First-principles data

Task: estimate the PBEsol+D3(BJ) result for AlI3O9 in P63 (remark: doubtful: it includes the strain energy of another functional's geometry).
Answer: ΔHf -0.90 eV per atom

Task: estimate the PBEsol+D3(BJ) result for a two-dimensional crystal of 2H-cadmium iodide (1-layer-thick film).
Answer: ΔHf -0.89 eV per atom

Q: What does PBEsol give for Ta2S5 in Pmmn?
A: The ΔHf is -0.68 eV per atom.

Q: What does PBEsol give for lautite (CuAsS)?
A: The ΔHf is -0.19 eV per atom.
Measurements on it find a formation enthalpy of -64.3 kJ/mol (at 298 K, by electromotive force measurements).

Task: estimate the PW91 result for a sheet of Hf2TiSe6 in R-3 (1 layer) (remark: doubtful: it includes the strain energy of another functional's geometry).
Answer: ΔHf -1.27 eV per atom

Task: estimate the SCAN result for Pb2HfTiO6 in I4/m (remark: doubtful: it includes the strain energy of another functional's geometry).
Answer: ΔHf -2.68 eV per atom

Task: estimate the vdW-DF-cx result for monoclinic BiSbSe2Te in C2/m (remark: doubtful: it includes the strain energy of another functional's geometry).
Answer: ΔHf -0.27 eV per atom

Task: estimate the LDA result for trigonal Ga6TeS2Se3 in P321 (remark: doubtful: it includes the strain energy of another functional's geometry).
Answer: ΔHf -0.54 eV per atom

Q: What does PW91 give for monoclinic ScIn2Al2GaN6 in Cm (remark: doubtful: it includes the strain energy of another functional's geometry)?
A: The ΔHf is -0.92 eV per atom.

Task: estimate the MACE-MPA-0 (machine-learned potential) result for orthorhombic barium metasilicate.
Answer: ΔHf -3.13 eV per atom
As measured, it has a formation enthalpy of -1597 kJ/mol (298 K).

Q: What does WC give for monoclinic ordered Ta1.5Nb0.5GeSe in C2?
A: The ΔHf is -0.38 eV per atom.

Task: estimate the PBE result for tetragonal ordered SrZr0.5Ti0.5O3 in I4/m (remark: doubtful: it includes the strain energy of another functional's geometry).
Answer: ΔHf -3.19 eV per atom